crystal & symmetry & system & observed & theory & remark & work function [eV] \\
\hline
6R-TaS2 & - & atomically thin sheet, 1-layer-thick film & TaS2 (P63/mmc): work function = 5.6 eV & rev-vdW-DF2 & - & 6.11 \\
PdAs2 (palladium arsenide) & - & (001)-oriented film, ca. 9 Å thick, outermost arsenic exchanged for antimony & - & r2SCAN & - & 4.74 \\
α-Ti & P63/mmc & (0001) surface, 18.6 Å thick film & work function = 4.45 eV ((0001) face) & r2SCAN & - & 4.55 \\
graphite (C) & P63/mmc & atomically thin sheet, 2 monolayers & C (graphene, P63/mmc): work function = 4.5 eV (monolayer, UPS) & LDA & doubtful & 4.67 \\
InPbTe2 (indium lead telluride) & P4/mmm & (110) surface, 6.3 Å thick film & - & LDA & - & 4.49 \\
TiCrC2 & R-3m & (11-20) surface, 5.9 Å film & - & LDA & doubtful & 4.61 \\
In2PAs & - & (11-20) film, about 10 Å thick ({110} on the underlying cubic axes), with Sb for the outermost In & - & RPBE & - & 4.34 \\
Li-Pd-Cu compound LiPd2Cu & Fm-3m & (110) surface, 4.2 Å thick film & - & r2SCAN & - & 4.33 \\
Zr2AlN (zirconium aluminum nitride) & P63/mmc & (10-10) surface, 14.0 Å thick film & - & PBEsol & - & 3.83 \\
TaWO4 (tantalum tungsten oxide) & Cmmm & (010) surface, 14.1 Å thick film & - & LDA & - & 5.33 \\
Ni-In-Bi compound Ni3In2Bi2 & C2/m & (110) surface, 4.0 Å thick film & - & PBE & - & 4.02 \\
Pt & Fm-3m & (110) surface, 6.9 Å film & work function = 5.4 eV ((110) face) & RPBE+SOC & - & 4.91 \\
NbSSe & P63mc & sheet, 3 layers & - & SCAN & doubtful & 6.01 \\
TaMoAs2I2 & Cm & sheet, 1 layer & - & LDA & doubtful & 3.37 \\
TiVO4 (titanium vanadium oxide) & I-4m2 & (100) surface, 3.8 Å thick film & - & PBE & - & 4.80 \\
vulcanite CuTe & Pmmn & atomically thin sheet, 1-layer-thick film & - & rVV10 & doubtful & 4.70 \\